First-principles data

Crystal & Space group & System & Functional & Remark & Result & expt. \\
\hline
Ni4Pd4Fe & I4/mmm & - & r2SCAN meta-GGA & - & V/N 12.9 Å³/atom & - \\
C14H20CuF12N2O2 & P2/c & at a pressure of 1.5 GPa & HSE06+D3(BJ) & - & magnetic moment per atom 0.02 μB/atom & - \\
Al4LaY & F-43m & - & AM05 & - & E_f -0.49 eV per atom & - \\
NiAu8 & I4/mmm & -2% uniaxial strain along [100] & PET-OMat-S (machine-learned potential) & - & E_strained − E_unstrained 0.612 meV/atom; σ (uniaxial, tension positive) -0.619 GPa & - \\
Rh3Cr2 & I4/mmm & - & r2SCAN meta-GGA & doubtful: it includes the strain energy of another functional's geometry & E_f 0.04 eV per atom & - \\
Sn3Ge2Si7 & P3m1 & ε_biax = -2% in the (11-20) plane & r2SCAN meta-GGA & - & lattice parameter a 4.028 Å; c 19.60 Å; crystal density 4.146 g cm⁻³; avg. NN distance rNN 2.400 Å; minimum first-shell distance around Si 2.311 Å; longest Si bond length in the first coordination shell 2.565 Å & - \\
GaNb4C3 & P63/mmc & ε_biax = -1.6% in the (0001) plane & r2SCAN meta-GGA & - & strain along the (0001) plane normal 1.335 % & - \\
Ti4CrMoNi2 & P4/mmm & - & DFT (PBEsol) & without LO-TO splitting & highest-frequency Γ mode without LO–TO splitting 316 cm⁻¹ & - \\
CsNaMgPb & Ama2 & -0.75% uniaxial strain along [001] & DFT (PBEsol) & doubtful: the average over energy may be far from the value at the Fermi level itself, and can even change the other way & DOS near EF (about ±0.2 eV) 0.374 states/eV per atom & - \\
C8H12N4 & P-1 & - & HSE06+D3 & - & calculated direct gap Eg,dir 4.921 eV & - \\
AgGdMg2 & I4/mmm & at a pressure of 1.5 GPa & vdW-DF2 & - & DOS near EF (about ±0.4 eV) 1.671 states/eV per atom; largest single-site spin moment (m_max) 6.847 μ_B & - \\
lutetium orthoniobate & I41/amd & - & DFT (PBEsol) & - & hole effective mass (harmonic mean over directions) 1.449 m_e; median of the energy distribution of optical transitions 8.033 eV & - \\
cristobalite-type germanium(IV) oxide & P41212 & +2% uniaxial deformation along [100] & DFT (PBEsol) & - & calculated direct gap Eg,dir 3.378 eV & unstrained GeO2 (rutile, P42/mnm): band gap 4.68 eV (10 K, optical absorption) \\
AlTi2ScO6 & R3 & - & r2SCAN meta-GGA & - & magnetic moment per atom 0.20 μB/atom & - \\
Fe2TiLaGe2 & P-3m1 & - & DFT (PBEsol) & - & E_f -0.65 eV per atom & - \\
ZrHf5Se3 & R3 & - & DFT (PBEsol) & - & V/N 20.5 Å³/atom & - \\
AlCuF6 & P-3 & - & optPBE-vdW & doubtful & electron effective mass m* 6.89 m_e & - \\
Al4B2N2As3P & P1 & at a pressure of 10 GPa & HSE06 hybrid DFT & - & strong optical absorption onset E_onset at 10 μm⁻¹ 3.240 eV; reflectivity R(λ = 589 nm) 25.09 %; n at 589 nm 3.006; extinction coefficient at 589 nm 0.048; n at 193 nm 3.066; extinction coefficient at 193 nm 2.436 & - \\
YLa5As6 & C2/m & - & HSE06 hybrid DFT & - & calculated band-gap energy 0.00 eV & - \\
Al2Ga2NP3 & Cm & ε_biax = -1% in the (100) plane & TPSS & doubtful: the gap is so narrow that the bands may be inverted & electron effective mass m* 0.34 m_e & - \\
CuMgS2 & P3m1 & - & DFT (PBEsol) & - & E_f -0.71 eV per atom & - \\
orthorhombic barium indium oxide & - & +1% uniaxial deformation along [010] & DFT (PBEsol) & - & electron effective mass m* 0.25 m_e & - \\
Zn3Hg3S4Se2 & P3m1 & - & PET-OMat-S+D3(BJ) (machine-learned potential) & without LO-TO splitting & highest-frequency Γ mode without LO–TO splitting 324 cm⁻¹ & - \\
Pd3FeTi4 & P4/mmm & - & EAM (force field) & - & elastic tensor component C44 63.50 GPa; Voigt-Reuss-Hill Poisson ratio ν_VRH 0.371; vL (polycrystal) 4.815 km s⁻¹; transverse elastic wave velocity in the polycrystal 2.178 km s⁻¹; elastic-constant Debye temperature TD 290.0 K & - \\
Ni6CrW & Pmm2 & - & PBEsol+DMFT & - & largest long-lived d-shell local moment in the paramagnetic state 1.795 μ_B; largest instantaneous d-shell moment m_inst 2.684 μ_B; mass enhancement factor 2.167 & - \\
Al2W3Nb2Ta & C2 & - & r2SCAN meta-GGA & - & crystal density 12.36 g cm⁻³; avg. NN distance rNN 2.605 Å; lattice parameter a 7.153 Å; unit-cell edge length b 7.173 Å; c 5.093 Å; ∠(a, c) of the conventional cell 90.34 ° & - \\
InBiS3 & R3m & lattice parameters set to BiInSe3 values & SCAN+rVV10 & - & calculated direct gap Eg,dir 1.480 eV & InBiS3 (Pnma): band gap 1.3 eV (film, 500 nm, optical absorption) \\
Al2WNb3B2 & P3m1 & - & PET-OMat-S (machine-learned potential) & - & lowest optical phonon frequency at Γ (imaginary shown as negative) 74.29 cm⁻¹ & - \\
Rh2CoSe4 & C2/m & [001]–[010] shear strain: +5.4% & DFT (PBEsol) & - & DOS near EF (about ±0.2 eV) 0.697 states/eV per atom; spin polarization ratio near the Fermi energy -16.63 %; largest single-site spin moment (m_max) 0.546 μ_B; E_strained − E_unstrained 6.912 meV/atom; shearing stress (τ) 2.382 GPa & - \\
C6H7N3OS & P21/c & at 2 GPa & DFT-LDA & - & V/N 8.7 Å³/atom & C6H7N3OS (P21/c) at ambient pressure: volume 10.95 Å³/atom (293 K, diffraction) \\
Ni3PdPt3Fe7 & P4mm & - & PET-OMat-S (machine-learned potential) & - & elastic tensor component C44 124.1 GPa; Voigt-Reuss-Hill Poisson ratio ν_VRH 0.265; vL (polycrystal) 5.104 km s⁻¹; transverse elastic wave velocity in the polycrystal 2.885 km s⁻¹; elastic-constant Debye temperature TD 410.6 K & - \\
InAgSnCu & Pmm2 & - & DFT (PBEsol) & - & crystal density 8.463 g cm⁻³; avg. NN distance rNN 2.760 Å; lattice parameter a 4.198 Å; unit-cell edge length b 6.025 Å; c 6.283 Å; average of the 12 shortest interatomic distances from the Sn site 3.175 Å & - \\